compound & space group & case & theory & remark & result & measured \\
\hline
D023 zirconium trialuminide & - & - & PW91 & - & density of states N(E) averaged over approximately E$_{F}$ ± 0.2 eV 0.267 states/eV per atom & - \\
HfZrSnS$_{6}$ & P3m1 & - & DFT (PBEsol) & - & density of states N(E) averaged over approximately E$_{F}$ ± 0.2 eV 0.387 states/eV per atom & - \\
Cd3B2Ge3C2 & P-6m2 & at 4.5 GPa & DFT (PBEsol) & - & density of states N(E) averaged over approximately E$_{F}$ ± 0.2 eV 0.310 states/eV per atom & - \\
Nb$_{3}$TiN$_{4}$ & P$\bar{6}$m2 & - & RPBE & - & density of states N(E) averaged over approximately E$_{F}$ ± 0.2 eV 0.349 states/eV per atom & - \\
TiCr3Se6 & R3 & - & DFT-LDA & doubtful: the average over energy may be far from the value at the Fermi level itself, and can even change the other way & density of states N(E) averaged over approximately E$_{F}$ ± 0.2 eV 0.480 states/eV per atom; spin polarization near E$_{F}$ -51.52 % & - \\
YHfC4 & Pmmm & +1% biaxial strain in the (001) plane & DFT (PBE) & - & density of states N(E) averaged over approximately E$_{F}$ ± 0.2 eV 0.206 states/eV per atom & - \\
VPtSe4 & P-3m1 & - & optB88-vdW & - & density of states N(E) averaged over approximately E$_{F}$ ± 0.2 eV 0.453 states/eV per atom; spin polarization near E$_{F}$ 78.12 %; largest atomic spin magnetic moment 1.437 μ_B & - \\
PtPdGeSi & Pm & at 7.5 GPa & r2SCAN meta-GGA & - & density of states N(E) averaged over approximately E$_{F}$ ± 0.2 eV 0.248 states/eV per atom & - \\
VPtNi & Imm2 & - & SCAN & - & density of states N(E) averaged over approximately E$_{F}$ ± 0.2 eV 0.723 states/eV per atom; mean Fermi velocity ⟨v$_{F}$⟩ 3.835 10⁵ m/s & - \\
Li$_{2}$Pt & P6$_{3}$/mmc & - & DFT (PBEsol) & - & density of states N(E) averaged over approximately E$_{F}$ ± 0.2 eV 0.140 states/eV per atom & - \\
L12 Fe3Ga & Pm-3m & - & LDA (VWN) & - & density of states N(E) averaged over approximately E$_{F}$ ± 0.2 eV 0.595 states/eV per atom; mean Fermi velocity ⟨v$_{F}$⟩ 2.580 10⁵ m/s; spin polarization near E$_{F}$ -5.96 %; largest atomic spin magnetic moment 2.286 μ_B & Fe3Ga (Fm-3m): ordered moment 1.7 μB (for Fe) \\
Pb$_{4}$As & I4/mmm & strained +1.5% in shear between [100] and [001] & DFT (PBE) & - & density of states N(E) averaged over approximately E$_{F}$ ± 0.2 eV 0.489 states/eV per atom; strain energy per atom 0.400 meV atom⁻¹; σ$_{shear}$ 0.257 GPa & - \\